Computed values

BaSiO3 (No. 38), (001) biaxial strain, ε_∥ = +2%, ε_⊥ = 0 | PBE0@PBE | calculated minimum direct band gap: 5.715 eV
GeBi2Te4 (No. 166), at a pressure of 2 GPa | r2SCAN+rVV10 | calculated minimum direct band gap: 0.602 eV [measured: GeBi2Te4 (R-3m) at ambient pressure: band gap 0.18 eV]
FeSi-type OsSi | DFT (LDA) | calculated minimum direct band gap: 0.536 eV [measured: band gap 0.34 eV (direct)]
In3AlN4 (Pmm2) | DFT-PBE | average volume per atom: 14.6 Å3/atom
SiGe (Pmma), +1.2% biaxial strain in the (100) plane | GFN1-xTB (tight binding) | average volume per atom: 23.5 Å3/atom
CaF2 (No. 136) | DFT-PBE | effective mass of electrons: 0.60 m_0
Hf3Si3N8 (No. 5) | PET-OMat-S+D3(BJ) (machine-learned potential) | formation energy: -1.36 eV/atom
TeSi3O8 (C2) | DFT-PBEsol | unit cell dimension a: 7.643 Å | cell length b: 6.292 Å | c-axis lattice parameter: 7.800 Å | D_calc: 3.026 g/cm3 | mean distance to the closest neighbouring atom: 1.649 Å | angle between the a and c axes of the conventional cell: 96.13 degrees
Pb3Mg (No. 221), at the lattice parameters of MgIn3 | DFT-PBE (remark: doubtful; without LO-TO splitting) | highest Γ-point phonon frequency: 100 cm⁻¹
CaCoO2 (P4/mmm) | DFT-PBEsol | calculated energy band gap: 0.00 eV
NbTiCN (No. 156) | DFT-PBE | calculated energy band gap: 0.00 eV
ordered ZrCoSb0.75As0.25 (No. 215) | RPBE | lowest ω_opt(Γ) (< 0 if imaginary): 99.87 cm⁻¹
SnS2 (No. 227), uniaxial strain ∥ [110]: +2%, transverse dimensions constant | HSEsol | calculated energy band gap: 1.91 eV [measured: unstrained SnS2 (berndtite, P-3m1): band gap 2.1 eV]
ordered Hg0.5Mg0.5S (No. 156), uniaxial [0001] strain of +2% | PBE0@PBE | calculated energy band gap: 2.33 eV
SbCrN (No. 129) | WC (remark: doubtful: it includes the strain energy of another functional's geometry) | formation energy: 0.35 eV/atom
IrRuSr4O8 (No. 12), -1% equibiaxial strain in (010) | DFT-PBEsol | average volume per atom: 13.4 Å3/atom
Na2Zr3Cl8 (R3m) | PET-MAD-S 1.6 (machine-learned potential) | lowest ω_opt(Γ) (< 0 if imaginary): 83.34 cm⁻¹
BiAlCr2 (No. 4), +1% equibiaxial strain in (001) | DFT (LDA) | average volume per atom: 15.5 Å3/atom
Zr2CaPbO6 (No. 123) | DFT-PBEsol (remark: doubtful) | effective mass of electrons: 0.69 m_0
gamma-CuTi (No. 129) | DFT (r2SCAN) | average volume per atom: 14.1 Å3/atom [measured: volume 14.22 Å³/atom (diffraction)]
Co2BaAs2 (No. 139), at a pressure of 20 GPa | TPSS | density of electronic states g(E) within roughly 0.2 eV on either side of the Fermi level: 0.660 states/eV per atom
Ag2Y (No. 139) | MS2 | density of electronic states g(E) within roughly 0.2 eV on either side of the Fermi level: 0.404 states/eV per atom | average electron speed at the Fermi level: 5.740 10⁵ m/s
tetragonal InAgSe2 | DFT-PBE | average volume per atom: 29.0 Å3/atom [measured: volume 27.27 Å³/atom (diffraction)]
Ta2NbN3 (P-6), +1% biaxial strain in the (10-10) plane | DFT-PBE | energy difference ΔE with respect to the unstrained lattice: 4.272 meV atom⁻¹ | mean biaxial stress (tension positive): 5.850 GPa